{"formula": "orthorhombic CuPS", "sg": "#60", "xc": "r2SCAN", "magnetic moment [Bohr magnetons per atom]": 0.0}
{"formula": "orthorhombic KSc2F7", "sg": "#65", "xc": "diffusion Monte Carlo on cohesion (with LDA's fixed nodes)", "diffusion Monte Carlo cohesive energy [eV atom⁻¹]": 5.554}
{"formula": "Mg2TeO5", "sg": "Cmcm", "xc": "r2SCAN", "shear modulus G [GPa]": 67, "elastic modulus [GPa]": 172}
{"formula": "monoclinic NaAu3O4", "sg": "#12", "xc": "the RPA on the volume (on PBEsol's orbitals)", "RPA equilibrium volume [Å³/atom]": 15.20}
{"formula": "monoclinic NiVO4", "sg": "#12", "xc": "r²SCAN+U", "remark": "the magnetic order is undecided", "largest site-resolved magnetic moment [μB]": 1.06, "magnetisation μ0M [T]": 0.17, "spin polarization ratio at the Fermi energy (absolute value) [%]": 100, "energy gain of the FM state over the most stable alternative spin configuration [meV per magnetic atom]": 2}
{"formula": "tetragonal LaCrAsO", "sg": "#129", "xc": "r2SCAN", "V/N [Å³/atom]": 19, "experiment": "volume 18.34 Å³/atom (300 K, diffraction)"}
{"formula": "orthorhombic HfTi2N2", "sg": "#71", "xc": "PBEsol+DMFT at 600 K with a fixed double counting, paramagnetic", "gap in the paramagnetic DMFT spectral function [eV]": 0.0, "DMFT mass renormalization": 1.20, "DMFT Sommerfeld coefficient Cel/T per formula unit [mJ/(mol K²)]": 5.7, "instantaneous local moment (DFT+DMFT) [μB]": 1.526, "long-lived local magnetic moment (DMFT) [μB]": 0.10}
{"formula": "hexagonal Ba3As2P", "sg": "#189", "xc": "r²SCAN+rVV10", "bulk elastic modulus [GPa]": 39}